* rosiaite-type PbSb2O6, neutral Sb monovacancy, 27 atoms per supercell: GGA-PBE calculated maximum gap around the Fermi energy 1.382 eV, calculated energy of the lowest unoccupied state relative to the highest occupied state 0.000 eV [experiment: undoped PbSb2O6 (P-31m): band gap = 3.54 eV (powder, UV-vis diffuse reflectance)]
* CrO3 (Ama2), N dopant on an O site (site 3 of 3), 1 out of 24: rVV10 total spin moment per cell 1 μ_B, maximum local spin moment 0.463 μ_B
* rocksalt InN (Fm-3m): GGA-PBE cell volume per atom 13 Å³ per atom [experiment: InN (P63mc): volume = 15.39 Å³/atom (diffraction)]
* w-BN (P63mc), (11-20) surface, 11.5 Å film: GGA-PBE EA 2.7 eV [experiment: BN (cubic, F-43m): electron affinity = -0.3 eV]
* In (Im-3m): PET-MAD-S 1.6 (machine-learned potential) cell volume per atom 26 Å³ per atom [experiment: In (I4/mmm): volume = 26.02 Å³/atom (diffraction)]
* TiV2MoO10 (P4): HSEsol calculated maximum gap around the Fermi energy 2.472 eV, calculated energy of the lowest unoccupied state relative to the highest occupied state 2.472 eV
* HfSnSe4, In dopant on a Sn site in a sheet, 25% In substitution: GGA-PBEsol near-Fermi-level density of states (DOS, window half-width ≈ 0.4 eV) 0.318 states/eV per atom
* GeSiN2O (Cc): GGA-PBE length of lattice vector a 9.211 Å, unit cell dimension b 5.685 Å, lattice constant c 5.032 Å, mass density 3.649 g/cc, ⟨d_NN⟩ 1.708 Å, lattice angle β of the conventional cell 90.72 deg
* Ga2AlAs3(11-20) slab (P3m1), 4.1-Å-thick slab: GGA-PBE valence band maximum below the vacuum level 5.4 eV
* MnFe2Si (Fm-3m), (110) surface, 7.7 Å film: LDA net magnetization 0.5 μ_B/atom
* BaNCSCl(010) slab (P2_1/m), 4.6-Å-thick slab: GGA-PBE valence band maximum below the vacuum level 6.5 eV
* WMoN2 (Cmce), neutral N monovacancy (next to 4 Mo and 2 W), pure-element reservoirs, 32-atom supercell: PET-MAD-S 1.6 (machine-learned potential) formation energy E_f 2.0 eV